Experiment gives Gd2O2Se (P-3m1) a volume of 17.81 Å³/atom (diffraction). We ran r2SCAN on Gd2O2Se (I4/mmm) and found that its atomic volume is 18 A^3/atom.
We ran r²SCAN+D4 on Ag₂PtI₆ (P-31m, no. 162) and found that its E_form is -0.2 eV/atom.